Computed values

1. TcOF2 (I4/mcm): r2SCAN+rVV10 calculated E_g 0.19 eV
2. cubic perovskite TlMnCl3 (Pm-3m): r2SCAN+U+rVV10 largest atomic magnetic moment 4.42 μ_B, spontaneous magnetization 0.00 T, energy advantage of parallel spin alignment over the best alternative arrangement -49 meV per magnetic atom; vs lab value: TlMnCl3 (phase not stated): ordered moment = 4.7 μB (for Mn, 4.2 K, neutron diffraction)
3. CsC7P (C2/m): r2SCAN+rVV10 calculated E_g 0.00 eV
4. Li2Fe2MoO5 (C2/m): r2SCAN+U calculated E_g 0.95 eV
5. Tl2MnCl6 (Fm-3m): GGA-PBE atomic volume 27.5 Å^3/atom
6. SrIr2B2 (Fddd): GGA-PBE atomic volume 15.5 Å^3/atom; vs lab value: volume = 15.19 Å³/atom (diffraction)
7. Ni2FeSbO6 (R3): HSE formation energy -1.52 eV per atom
8. Na4Mn3Si2O9 (P-62m): r2SCAN+U calculated minimum direct energy gap 1.22 eV
9. CaTiO3 (R-3): HSE calculated E_g 5.48 eV; vs lab value: CaTiO3 (perovskite): band gap = 3.5 eV (approximate value)
10. RbBaCuC4 (R3m): HSE atomic volume 25.8 Å^3/atom
11. CdTi(BO3)2 (R-3c): r²SCAN bulk modulus K 154 GPa
12. Na2NiBr4 (Cmmm): r2SCAN+rVV10 formation energy -1.28 eV per atom
13. silver difluoride (AgF2) (Pna21): r²SCAN density ρ 5.72 g/cm³, energy relative to competing phases 9 meV atom⁻¹, atomization energy per atom 2.86 eV per atom; vs lab value: AgF2 (Pbca): density = 5.942 g/cm³ (293 K)
14. barium chromate(V) (Ba3Cr2O8) (R-3m): r²SCAN (remark: the magnetic order is undecided) magnetization M 0.15 μB/atom
15. GdAl3O6 (P63/m): GGA-PBE magnetization M 0.00 μB/atom
16. manganese(II) sulfate (MnSO4) (Pnma): r2SCAN+U formation energy -1.84 eV per atom; vs lab value: MnSO4 (Cmcm): formation enthalpy = -1065.3 kJ/mol (298 K)